Computed values

Zr₂TiN₃ (space group No. 71)
functional: PET-OMat-S (machine-learned potential)
cell volume per atom: 11.4 Å^3/atom

wurtzite zinc sulfide (space group No. 186)
functional: DFT (LDA)
cell volume per atom: 18.6 Å^3/atom
experiment: volume = 19.81 Å³/atom (diffraction)

AuSn₈Sb (space group No. 21), +1.5% biaxial strain in the (001) plane
functional: DFT (PBEsol)
cell volume per atom: 27.7 Å^3/atom

BST50 (BaSrTi₂O₆) (space group No. 99), +1.6% biaxial strain in the (001) plane, other dimensions held
functional: PBE0+D3(BJ)-ATM
calculated band gap Eg: 3.98 eV
experiment: Ba0.5Sr0.5TiO3 (alloy, Pm-3m): optical gap = 3.96 eV (film)

Sr2SnRuO6 (space group C2/m)
functional: DFT (PBEsol)
ΔHf: -2.06 eV atom⁻¹

SiO2 (space group P6222), +1.5% biaxial strain in the (0001) plane
functional: BKS (force field)
ΔE vs. the undeformed cell: 2.992 meV atom⁻¹
mean biaxial stress (tension positive): 2.314 GPa

ordered GaP₀.₂As₀.₈ (space group No. 160)
functional: PET-MAD-S 1.6 (machine-learned potential)
K0: 66 GPa

LuRuB (space group No. 189), -2% biaxial strain in the (0001) plane
functional: DFT (PBEsol)
mean biaxial stress (tension positive): -5.717 GPa

Sc₂Pt₃Si₂ (space group No. 55), +2.25% biaxial strain in the (010) plane, other dimensions held
functional: PW91
calculated band gap Eg: 0.00 eV

potassium bismuthate (KBiO₃) (space group No. 167)
functional: SevenNet-l3i5 (machine-learned potential)
softest optical mode frequency at q = 0 (negative if unstable): 42.75 cm^-1

Sc₃CoC₄ (space group No. 71), +1.5% biaxial strain in the (001) plane
functional: DFT (PBEsol)
unit-cell parameter a: 3.458 Å
unit cell dimension b: 4.355 Å
lattice constant c: 11.74 Å
ρ: 4.541 g/cm^3
mean NN distance: 1.866 Å
shortest bond length from Co to its first coordination sphere: 2.042 Å
experiment: Sc3CoC4 (orthorhombic high-temperature phase, Immm): a = 3.397, b = 4.374, c = 11.997 Å (300 K, synchrotron powder XRD, on the paper's own axes)

WVS₃Se (space group No. 156)
functional: vdW-DF-cx
density of states within about 0.2 eV of the Fermi energy: 0.323 states/eV per atom
spin polarisation of the electronic states near the Fermi level: -23.52 %
maximum local spin moment: 0.681 Bohr magnetons

zinc-blende cadmium sulfide
functional: DFT (PBE)
calculated minimum direct energy gap: 1.143 eV
experiment: band gap = 2.42 eV (sphalerite, 298 K)

MgLa₂BiO₆ (space group No. 148), at 8 GPa
functional: DFT (PBEsol)
unit-cell parameter a: 5.809 Å
lattice constant c: 13.49 Å
ρ: 7.673 g/cm^3
mean NN distance: 2.098 Å
shortest bond length from La to its first coordination sphere: 2.318 Å
longest La–neighbour distance in the first coordination sphere: 2.318 Å

gallium selenide (GaSe), isolated sheet
functional: GLLB-SC
effective mass of electrons: 0.29 m0

lithium niobate (LiNbO₃) (space group No. 62)
functional: DFT (PBE)
remark: doubtful: it includes the strain energy of another functional's geometry
ΔHf: -2.51 eV atom⁻¹
experiment: LiNbO3 (hexagonal, R3c): formation enthalpy = -1365.2 kJ/mol (298 K)

HfSSe (space group No. 10)
functional: PBE+D3(BJ)
ΔHf: -1.51 eV atom⁻¹

Ba₃SrNb₂O₉ (space group No. 194), -2.25% biaxial strain in the (0001) plane
functional: DFT (r2SCAN)
cell volume per atom: 16.2 Å^3/atom
experiment: unstrained Ba3SrNb2O9 (P63/mmc): volume = 16.33 Å³/atom (diffraction)

Ga₆TeSe₂S₃, isolated sheet, +1.6% uniaxial strain along a shortest lattice vector
functional: DFT (LDA)
effective mass of electrons: 0.17 m0

rock-salt GeSe (space group Fm-3m), -1.5% biaxial strain in the (001) plane
functional: DFT (PBEsol)
cell volume per atom: 20.8 Å^3/atom
experiment: unstrained GeSe (Pnma): volume = 22.91 Å³/atom (diffraction)

ordered WS₁.₂₅Te₀.₇₅ (space group No. 6), at 3 GPa
functional: DFT (LDA)
effective mass of electrons: 0.42 m0

ordered CdS₀.₅Se₀.₅ (space group No. 160), at 3 GPa
functional: DFT (PBE)
unit-cell parameter a: 4.210 Å
lattice constant c: 20.67 Å
ρ: 5.272 g/cm^3
mean NN distance: 2.553 Å
average of the 4 shortest interatomic distances from the Cd site: 2.581 Å

In₂PO₅ (space group No. 2), -0.5% biaxial strain in the (001) plane
functional: MACE-MPA-0+D3(BJ) (machine-learned potential)
ΔE vs. the undeformed cell: 0.413 meV atom⁻¹
mean biaxial stress (tension positive): -1.046 GPa

InAlO₃ (space group No. 161)
functional: WC
remark: doubtful: it includes the strain energy of another functional's geometry
ΔHf: -2.37 eV atom⁻¹